Calculated properties

At the r2SCAN level, Sn3ZnCa2 (space group P63/mmc) shows a cell volume per atom of 27.6 Å³ per atom.
At the r2SCAN+rVV10 level, C6H9N2O5P (space group Cc) shows a cell volume per atom of 9.4 Å³ per atom. In experiments on it, the volume is 9.93 Å³/atom (293 K, diffraction).
According to r2SCAN+rVV10, C18H14N2O5 (space group Cmc21) has a cell volume per atom of 9.2 Å³ per atom.
According to r2SCAN, InRhPt2 (space group I-4m2) has a cell volume per atom of 15.9 Å³ per atom.
According to r2SCAN, CaRh3Ge7 (space group R-3c) has a cell volume per atom of 16.8 Å³ per atom.
According to r2SCAN, Pd2IrRu (space group R3m) has a cell volume per atom of 14.4 Å³ per atom.
At the r2SCAN level, Ti3SnH2 (space group Ama2) shows a cell volume per atom of 12.7 Å³ per atom.
According to r2SCAN, Pt4Cu5Al (space group P-1) has a cell volume per atom of 13.2 Å³ per atom.
According to r2SCAN, Mo5Ta (space group C2/m) has a cell volume per atom of 16.0 Å³ per atom.
At the r2SCAN level, RbCmW2O8 (space group C2/c) shows a cell volume per atom of 13.9 Å³ per atom.
According to r2SCAN, NbLuB4 (space group P6/mmm) has a cell volume per atom of 10.0 Å³ per atom.
According to r2SCAN, CuMnSb2 (space group P-3m1) has a cell volume per atom of 20.2 Å³ per atom.